First-principles data

| Formula | Symmetry | Case | Functional | Remark | Volume [Å³/atom] | experiment |
|---|---|---|---|---|---|---|
| MoWSe₄ | Pmma | - | PBE+D3(BJ) | - | 19.8 | - |
| kesterite-type SnZnCu₂S₄ | - | (001) biaxial strain, ε = +3% | PBE | - | 21.0 | unstrained SnZnCu2S4 (I-4): volume = 20.02 Å³/atom (293 K, diffraction) |
| Ni₂CeSi₂ | I4/mmm | - | MACE-MPA-0 (machine-learned potential) | - | 15.6 | volume = 15.60 Å³/atom (diffraction) |
| FeKSSe | Cc | (001) biaxial strain, ε = +1.2% | PBE | not the ground state | 26.7 | - |
| GaLiSSe | P3m1 | (0001) biaxial strain, ε = -2% | LDA | - | 19.3 | - |
| Zn₅MgO₆ | R3 | at 2 gigapascals | optB88-vdW | - | 12.1 | - |
| Ga₆CuPt | P-6m2 | - | PBEsol | - | 16.7 | - |
| HfZrO₄ | P2₁2₁2 | - | PBE | - | 12.6 | - |
| HfZn₄SiO₈ | I-4 | - | PBEsol | - | 12.4 | - |
| Sn₂Fe₃Ti₃ | P-6m2 | - | vdW-DF-C09 | - | 15.5 | - |
| Cr₄O₅ | Cmcm | - | PBE | - | 10.0 | - |
| Cd3PdN | Pm-3m | - | SevenNet-l3i5 (machine-learned potential) | - | 17.5 | - |
| TiSnSr₂O₆ | I4/m | - | SevenNet-0 (machine-learned potential) | - | 13.0 | - |
| CoRu₇ | P4/mmm | - | PBEsol | - | 13.0 | - |
| Ag | - | - | PBEsol | - | 16.6 | volume = 17.06 Å³/atom (diffraction) |
| TaNbO5 | P2/m | - | PBEsol | - | 17.3 | - |
| Mn₂LiGe₃O₉ | P-1 | - | PBE+U | - | 12.7 | - |
| HfGeSi | P2 | at 8 gigapascals | r2SCAN | - | 15.9 | - |
| Sn₃Ge₃Si₄ | Imm2 | (001) biaxial strain, ε = +0.75% | PBE | - | 25.9 | - |
| cubic AlLaO₃ | Pm-3m | (001) biaxial strain, ε = +1.6% | PBEsol+D3(BJ) | - | 10.8 | unstrained AlLaO3 (Pm-3m): volume = 11.08 Å³/atom (diffraction) |
| Ni₃Co₄Nd₂C₃ | P6/mmm | - | PBE | - | 11.8 | - |
| hexagonal ReB₂ | - | -1% uniaxial deformation along [1-100] | r2SCAN | - | 9.0 | unstrained ReB2 (P63/mmc): volume = 9.08 Å³/atom (diffraction) |
| BiNaSe₂ | R-3m | - | r2SCAN | - | 26.8 | - |
| Al₂Ga₃InSb₆ | P3m1 | - | r2SCAN | - | 30.1 | - |